First-principles data

* trigonal BiNb2Te3 (P-3m1), keeping the BiSb2Te3 lattice: SCAN+rVV10 theoretical energy gap 0.00 eV
* orthorhombic VMoPtNi (Pmmm): MACE-MPA-0 (machine-learned potential) polycrystalline shear modulus in the Voigt-Reuss-Hill approximation 109.1 GPa, Hill-averaged Young's modulus 282.7 GPa, ν (Hill average) 0.296, longitudinal sound velocity vl (polycrystalline) 5.568 km s⁻¹, vt (polycrystal) 2.998 km s⁻¹, θD from the mean sound velocity 416.4 K
* tetragonal ScPt5As (P4/mmm), keeping the YPt5As lattice: PET-OMat-S (machine-learned potential) elastic stiffness coefficient c44 43.92 GPa, ν (Hill average) 0.339, longitudinal sound velocity vl (polycrystalline) 3.719 km s⁻¹, vt (polycrystal) 1.835 km s⁻¹, θD from the mean sound velocity 236.8 K
* RuCu3Ga5 (I-4m2), at 20 GPa: DFT-LDA (remark: doubtful) average DOS within approximately ±0.2 eV of the Fermi level 0.376 states/eV per atom
* Zn2V2Se3S3 (Pm): r2SCAN meta-GGA average DOS within approximately ±0.2 eV of the Fermi level 0.426 states/eV per atom, spin polarization near the Fermi level 78.53 %, maximum local spin moment 1.554 Bohr magnetons
* orthorhombic Sr4TaVN2O6 (Amm2): HSE06 hybrid DFT absorption edge at α = 10 μm⁻¹ 3.676 eV, spectral reflectance at 589 nm 16.34 %, optical constant n at 589 nm 2.357, imaginary part of the refractive index at 589 nm 0.000, optical constant n at 193 nm 2.229, imaginary part of the refractive index at 193 nm 0.655
* monoclinic Sc5Ni (C2/m), pressurized to 2 GPa: GGA-PBEsol average DOS within approximately ±0.2 eV of the Fermi level 1.280 states/eV per atom
* InSeBr (P21/m): rev-vdW-DF2 lowest q = 0 optical phonon frequency ν_opt (minus sign if imaginary) 35.33 cm^-1
* HfZrNiCo (F-43m): r2SCAN+rVV10 (remark: doubtful: a missing or small moment may come from starting with too little spin, or none) cell volume per atom 15.6 Å3/atom
* hexagonal BaMgSi (P6_3/mmc): MACE-MPA-0 (machine-learned potential) cell volume per atom 29.8 Å3/atom [measured: BaMgSi (P4/nmm): volume = 27.88 Å³/atom (diffraction)]
* hexagonal yttrium monosulfide (P6_3/mmc), from an initial WZ structure: GGA-PBEsol cell volume per atom 24.8 Å3/atom [measured: YS (Fm-3m): volume = 20.65 Å³/atom (diffraction)]
* tetragonal CdBeTiSe4 (I-4): r2SCAN meta-GGA absorption edge at α = 10 μm⁻¹ 2.177 eV, spectral reflectance at 589 nm 32.62 %, optical constant n at 589 nm 3.639, imaginary part of the refractive index at 589 nm 0.283, optical constant n at 193 nm 1.951, imaginary part of the refractive index at 193 nm 0.986
* Cu4NiSn (C2): HSE12s theoretical energy gap 0.00 eV
* cubic Mn2CoMg (F-43m): PBEsol+SOC (remark: doubtful) net spin moment 0.26 μB per atom
* W (Im-3m), -0.75% uniaxial strain along [111]: SCAN+rVV10 cell volume per atom 15.6 Å3/atom [measured: unstrained W (Im-3m): volume = 15.85 Å³/atom (diffraction)]
* BaRhO6I (P312): r2SCAN meta-GGA elastic stiffness coefficient c44 36.64 GPa, ν (Hill average) 0.327, longitudinal sound velocity vl (polycrystalline) 5.249 km s⁻¹, vt (polycrystal) 2.660 km s⁻¹, θD from the mean sound velocity 357.8 K